Calculated properties

[HISS] diindium trisulfide (In2S3) (P21/m), (010) surface, 13.6 Å thick layer: calculated band gap = 2.8 eV; vs measured: bulk In2S3 (I41/amd): band gap 1.96 eV
[r²SCAN] ordered Sn0.4Ge0.6Se0.2Te0.8 (R3m), (11-20) surface, 4.3 Å thick layer: calculated band gap = 1.0 eV
[GGA-PBEsol] Ni2Sn (P63/mmc): calculated band gap = 0.0 eV
[GGA-PBEsol] Nb2W8Mo (C2/m), (100) surface, 15.6 Å thick layer: calculated band gap = 0.0 eV
[HISS] Pt7Sn3 (C2/m), (100) surface, 22.8 Å thick layer: calculated band gap = 0.0 eV
[HSE] Ca2PtO4 (Pbam): calculated band gap = 2.8 eV
[PBEsol+DMFT] Hf2CrRh (P4/mmm), (110) surface, 6.8 Å thick layer: calculated band gap = 0.0 eV
[r2SCAN+SOC] ordered RuGe0.5Si0.5 (Fm-3m), (110) surface, 8.4 Å thick layer: calculated band gap = 0.0 eV; vs measured: bulk RuGe0.5Si0.5 (alloy, P213): band gap 0.2 eV (electrical transport)